Simulation summary

Crystal, Space group, Case, experiment, Theory, Mean atomic volume [Å3/atom]
cubic ZnNi₄Zr, F4̄3m, -, -, r2SCAN, 12.6
NbTeSe, P-3m1, -, -, r2SCAN+rVV10, 25.2
triclinic Ti₉Hf₃K₄N₁₆, P1, -, -, r2SCAN, 11.8
monoclinic CdGeO₃ (cadmium metagermanate), C2/c, -, volume = 13.41 Å³/atom (diffraction), HSE06, 13.2
BaFeN2, Cmce, -, -, r2SCAN, 15.8
monoclinic SnCd₂GeN₄, Pc, -, -, r2SCAN+rVV10, 14.2
YTi3O6, C2/m, no spin, -, r2SCAN, 12.2
LiReO4, Cmcm, -, LiReO4 (P-1): volume = 14.47 Å³/atom (diffraction), r2SCAN, 13.3
orthorhombic In₂Co, Fddd, -, volume = 18.46 Å³/atom (diffraction), r2SCAN, 18.5
monoclinic Pb₅Hg₇Au₂Nb₂S₄, Pm, -, -, r2SCAN, 24.5
monoclinic Sc₂AgNaO₄, P2/m, -, -, r2SCAN+rVV10, 12.0
monoclinic HfScLi₂N₃, P2₁/m, -, -, r2SCAN, 10.3
trigonal Mo₁₂Zr₅PdO₄₈, P3̄, -, -, r2SCAN+rVV10, 14.9
InTe3, P-3m1, -, -, r2SCAN+rVV10, 35.4
Zn7Ge(SH)16, C2, -, -, r2SCAN, 17.4
monoclinic TiAlGaZnN₄, Pc, -, -, r2SCAN, 11.4